## Ti₃MoCo₈ (R3m)
DFT-PBEsol results
energy of formation: -0.25 eV/atom

## CsCl-type RbCl, (110) plane strained biaxially by +2.4%, remaining dimensions unchanged
HSE06@PBE results
calculated band gap: 6.19 eV
expt.: unstrained RbCl (NaCl type, Fm-3m): band gap = 8.2 eV

## EuH₂ (Pnma), under biaxial strain of -0.75% in the (001) plane
SCAN results
net moment: 2.33 μB/atom

## Sn₂GeSe₆ (P3̄1m)
MACE-MPA-0+D3(BJ) (machine-learned potential) results
elastic constant C44: 7.16 GPa
Poisson's ratio (Hill average): 0.261

## rock-salt SnS (Fm-3m)
DFT (LDA) results
energy of formation: -0.48 eV/atom
expt.: SnS (Pnma): formation enthalpy = -100 kJ/mol (298 K)

## Ti3Nb2N5 (R-3m)
DFT-PBE results
density of states within about 0.2 eV of the Fermi level: 0.435 states/eV per atom

## TaSb (P6₃/mmc)
PET-OMat-S (machine-learned potential) results
volume: 23.2 Å³/atom

## ZrTiO4 (P21/c)
DFT-r2SCAN results
energy of formation: -3.48 eV/atom
expt.: ZrTiO4 (orthorhombic alpha-PbO2 type, disordered, Pbcn): formation enthalpy = -2015 kJ/mol (powder, 298 K, oxide-melt solution calorimetry with tabulated oxide enthalpies)

## Fe₄PtPdNi₂ (Pmm2)
DFT-PBEsol results
net moment: 1.62 μB/atom

## cubic SrHfO3 (Pm-3m)
DFT (LDA) results
remark: doubtful: it includes the strain energy of another functional's geometry
energy relative to the I4/mcm structure: 39.79 meV/atom

## GeSi₂N₄ (I4̄2d)
DFT-PBEsol results
remark: doubtful: it includes the strain energy of another functional's geometry
energy of formation: -0.83 eV/atom

## Mo2SeS3, sheet, +0.8% biaxial strain in its plane
HSE06@PBE results
ionization energy: 5.89 eV

## L12 TiPt3 (Pm-3m)
DFT-r2SCAN results
remark: without LO-TO splitting
top optical phonon: 173 cm-1

## Ga₄Te₂SeS (P3m1)
r2SCAN+D3(BJ) results
remark: doubtful: it includes the strain energy of another functional's geometry
energy of formation: -0.52 eV/atom

## CoNiSi₄ (R3̄m), under biaxial strain of +2% in the (0001) plane
PW91 results
density of states within about 0.2 eV of the Fermi level: 0.199 states/eV per atom

## NiCl₂, sheet
revPBE results
energy of formation: -0.69 eV/atom

## WMoSe₂Te₂ (P2₁/m)
DFT (LDA) results
calculated band gap: 0.00 eV

## ZnInAlO₄ (Imma), under uniaxial strain of -4.5% in the [010] direction, other dimensions fixed
DFT-r2SCAN results
uniaxial stress, positive in tension: -14.50 GPa

## ZrTiSi₂ (Cmmm)
DFT (LDA) results
remark: without LO-TO splitting
top optical phonon: 357 cm-1

## rock-salt YN, uniaxial strain ∥ [110]: +0.8%
RPBE results
volume: 15.1 Å³/atom
expt.: unstrained YN (Fm-3m): volume = 14.50 Å³/atom (diffraction)

## Nb₂W₂S₅Se₃ (P3m1)
GFN1-xTB (tight binding) results
volume: 17.3 Å³/atom

## TiSiC2 (P3m1), +1.5% biaxial strain in the (0001) plane, other dimensions held
PBE+D2 results
calculated smallest direct gap: 1.104 eV

## LiScO2 (P41212)
DFT (LDA) results
volume: 12.3 Å³/atom

## WMo (Cmmm)
PBE+rVV10L results
remark: doubtful: it includes the strain energy of another functional's geometry
energy of formation: 0.00 eV/atom

## WMo₃S₈ (P6̄m2), under biaxial strain of -0.5% in the (0001) plane
GFN1-xTB (tight binding) results
remark: doubtful: it relaxed to a cell whose proportions differ from the given one's by over 8%
hole mass (harmonic mean over directions): 0.878 m_e
energy relative to the unstrained cell: 0.561 meV/atom
mean in-plane stress, positive in tension: -1.032 GPa

## ZrTiN₂ (P4/mmm)
DFT-PBEsol results
lattice constant a: 3.122 Å
lattice constant c: 4.394 Å
density: 6.477 g/cm³
mean distance to the nearest neighbour: 2.197 Å

## CdSn₃Cu₂O₆ (P4mm)
rev-vdW-DF2 results
lattice constant a: 3.882 Å
lattice constant c: 11.99 Å
density: 6.357 g/cm³
mean distance to the nearest neighbour: 2.108 Å

## NbTiSi₄ (C2/m)
DFT-PBEsol results
density of states within about 0.4 eV of the Fermi level: 0.397 states/eV per atom

## In₄Al₂NSb₅ (P3m1)
SevenNet-0 (machine-learned potential) results
energy of formation: 0.10 eV/atom

## alpha-BeCl2 (Ibam), -2% biaxial strain in the (100) plane
r2SCAN+D3(BJ) results
remark: doubtful
hole mass (harmonic mean over directions): 2.918 m_e

## MgPd₃ (Cmmm)
MACE-MPA-0 (machine-learned potential) results
volume: 15.8 Å³/atom

## Cr₃Si₄As₂ (C222), same cell size and shape as V₃Si₄As₂
DFT-PBEsol results
density of states within about 0.2 eV of the Fermi level: 0.612 states/eV per atom
spin polarisation near the Fermi level: 31.43 %
largest spin moment on one atom: 0.973 μB